First-principles data

According to PBEsol, Au2 Si5 Sr2 Zn1 (Amm2) has an atomic volume of 19 Å³ per atom.
At the HSE06 level, C1 Hf2 N3 Ti2 (P-3m1) shows an elastic stiffness coefficient c33 of 657.8 GPa, an elastic stiffness coefficient c44 of 83.99 GPa, a Poisson's ratio from the Hill-averaged bulk and shear moduli of 0.270, a polycrystalline longitudinal sound velocity of 6.910 km/s, a transverse acoustic velocity vT in polycrystalline form of 3.878 km/s and a Debye temperature from elastic constants of 582.9 K.
At the HSE06+D3 level, BeS (P-3m1) (-3% biaxial strain in the (0001) plane, other dimensions held) shows a theoretical Eg (direct) of 6.017 eV, an energy relative to the unstrained structure of 21.16 meV per atom and an avg. in-plane stress (+ = tension) of -7.554 GPa.
According to r²SCAN, Cd1 Pt1 Sc1 (I4mm) has a ρ0λ within the basal plane of 15.56 10⁻¹⁶ Ω m² and a ρλ along the c-axis of 44.29 10⁻¹⁶ Ω m².
According to MACE-MPA-0 (machine-learned potential), C4 Co1 Hg1 N4 S1 Se3 (P1) has a lowest zone-center optical phonon frequency (negative if imaginary) of 34.87 cm-1.
According to rVV10, Hf1 S2 Se2 W1 (R3m) (remark: without LO-TO splitting) has a highest phonon wavenumber at q = 0 (without LO–TO splitting) of 370 cm-1.
According to HSE06, Fe1 Ge1 Pt1 Rh1 (F-43m) has a theoretical energy gap of 0.0 eV.
According to PBEsol+SOC, LaRh2PtB (P4/mmm) (on the lattice of YRh2PtB) has a N(E) within ~0.2 eV of EF of 0.162 states/eV per atom.
At the LDA level, Sb1 Sc1 Se3 (P21/m) (-2% [100] uniaxial strain) shows an atomic volume of 25 Å³ per atom.
At the TM level, LiRhSe2 (R-3m) shows a formation energy of -0.7 eV per atom.
At the PBEsol level, Ag2 Ca4 Co1 Cu1 N2 (I4/mmm) shows an atomic volume of 18 Å³ per atom.
At the vdW-DF2 level, tetragonal SnTiO3 shows an atomic volume of 15 Å³ per atom.
At the HSE06 level, Rb4ClBr3 (Pm-3m) (+2.4% uniaxial strain along [110], other dimensions held) shows a lowest zone-center optical phonon frequency (negative if imaginary) of 33.74 cm-1.
At the PBEsol level, Mg3 S1 Se2 (Immm) shows a K0 of 69 GPa.
According to PBEsol, P2 Sr1 Zn2 (P-3m1) (remark: without LO-TO splitting) has a highest phonon wavenumber at q = 0 (without LO–TO splitting) of 298 cm-1. Measurements on P2 Sr1 Zn2 (P-3m1) find a highest zone-centre phonon of 313 cm⁻¹ (film, Raman).
According to HSE06, Lu2AsTe (R3m) has a theoretical energy gap of 0.0 eV.
At the PBEsol level, As1 Ca1 Mg2 N1 (P4/mmm) (remark: without LO-TO splitting) shows a highest phonon wavenumber at q = 0 (without LO–TO splitting) of 511 cm-1.
According to r²SCAN, Al3 In1 Sb4 (R3m) (lattice fixed to that of GaAl3Sb4) has an average nearest-neighbor distance of 2.645 Å and a mean distance d_avg of the 4 nearest atoms from the In site of 2.744 Å.
According to HSE06, Ba2CuAgO3 (Cm) (remark: doubtful: it includes the strain energy of another functional's geometry) has a mixing enthalpy with respect to C2/m Ba2Cu2O3 and C2/m Ba2Ag2O3 of 7.211 meV per atom.
At the PBEsol level, KAlS2 (R-3m) shows an atomic volume of 20 Å³ per atom.
At the PBEsol level, Mg2ZnCd3Se3Te3 (Cm) (remark: without LO-TO splitting) shows a highest phonon wavenumber at q = 0 (without LO–TO splitting) of 238 cm-1.
At the LDA level, inverse Heusler Mn2FeGa (F-43m) ((001)-plane biaxial strain: -2%) (remark: doubtful) shows a N(E) within ~0.2 eV of EF of 1.014 states/eV per atom, a Fermi-surface average of vF of 1.286 10⁵ m/s, an electron spin polarization in an energy window around EF of 83.97 % and a largest local magnetic moment (spin contribution) of 2.559 μB.
At the PBEsol level, Pb2CdSSe2 (Imm2) shows a lowest zone-center optical phonon frequency (negative if imaginary) of 15.78 cm-1.
At the GW (G0W0@r2SCAN) level, Ag2 Hf1 Li1 Na1 S4 (P-42m) ((001)-plane biaxial strain: -2%) shows a theoretical Eg (direct) of 3.811 eV.
At the r2SCAN+SOC level, N3 Nb1 V1 Zr1 (Cm) (lattice fixed to that of TaNbVN3) shows a N(E) within ~0.2 eV of EF of 0.487 states/eV per atom.
At the HISS level, downeyite (selenium dioxide) ((001)-plane biaxial strain: -3%) shows a theoretical energy gap of 5.8 eV.
According to PBEsol, AgZnVO4 (I-4) has a total (electronic + ionic) dielectric constant of 9.
According to HSE06, SrPt2Ag3 (P6/mmm) has a lowest zone-center optical phonon frequency (negative if imaginary) of 52.00 cm-1.
At the r²SCAN level, Cu1 Pd2 Zr1 (I4/mmm) shows a formation energy of -0.6 eV per atom.
According to WC, Na2 S2 Sr1 (P-3m1) has a mh* (harmonic average over directions) of 1.550 mₑ.
According to r²SCAN, Ge1 Sn1 (P-3m1) (under 4 GPa pressure) (remark: doubtful) has a ρλ along the c-axis of 67.91 10⁻¹⁶ Ω m².
At the PET-OMat-S+D3(BJ) (machine-learned potential) level, tetragonal perovskite cesium strontium chloride shows an atomic volume of 35 Å³ per atom.